Simulation summary

Crystal, Space group, System, Functional, Remark, Result, observed
Cs4RuO4, C2/m, "(010) surface plane, film 6.6 angstroms in thickness", r2SCAN+rVV10, -, magnetic moment 0.2 μB per atom, -
Cu2HgSnS2Te2, C2, "Zn atom occupying a Cu lattice site (Zn_Cu), 1 in every 8 substituted", LDA, doubtful: it includes the strain energy of another functional's geometry, ΔE_sub -0.2 eV, -
TaReSi, P-62m, "(10-10) surface, 11.8 Å film", MS1, -, computed VBM–CBM gap 0.0 eV, "bulk TaReSi (Ima2): band gap 0 eV (a metal, no gap)"
TaAlSi, P3212, -, HSE06, doubtful: it includes the strain energy of another functional's geometry, ΔE_f -0.4 eV per atom, -
Mg2OsRuO8, P2, -, MACE-MPA-0 (machine-learned potential), -, bulk modulus B_0 113 GPa, -
Cd3Hg3S5Te, P3m1, "Al substituting for Hg (site 3 of 3), 1 in 9", r2SCAN+D3(BJ)-ATM, doubtful, net spin magnetic moment per cell 0.333 Bohr magnetons; largest local spin magnetic moment μ_spin 0.029 Bohr magnetons, -
TaNb4, I4/m, -, HSE06, -, density of states within about 0.4 eV of the Fermi energy 1.171 states/eV per atom, -
Hf2CN, I41/amd, "(001) surface, 9.1 Å film", PBEsol, -, density of states within about 0.2 eV of the Fermi energy 0.172 states/eV per atom, -
RbVCl6, C2/m, -, r2SCAN, doubtful, electron effective mass 2.31 m_e, -
Fe3Al2Si3, P-1, "Sb atom occupying a Si lattice site (Sb_Si) (6-fold site), 1 in every 12 substituted", r2SCAN, doubtful, computed HOMO-LUMO gap 0.182 eV, -
Cs2PdTeSe, Pmc21, -, HISS, doubtful: the cell and its end members may not have kept one structure, "energy of mixing ΔE_mix (reference states: Cs2PdTe2 and Cs2PdSe2, both in space group Pbam) 8.306 meV per atom", -
Mg2Zn5O7, C2/m, "Ag atom occupying a Zn lattice site (Ag_Zn) (site 1 of 3), 1 in every 15 substituted", TM, -, net spin magnetic moment per cell 0.999 Bohr magnetons; largest local spin magnetic moment μ_spin 0.368 Bohr magnetons, -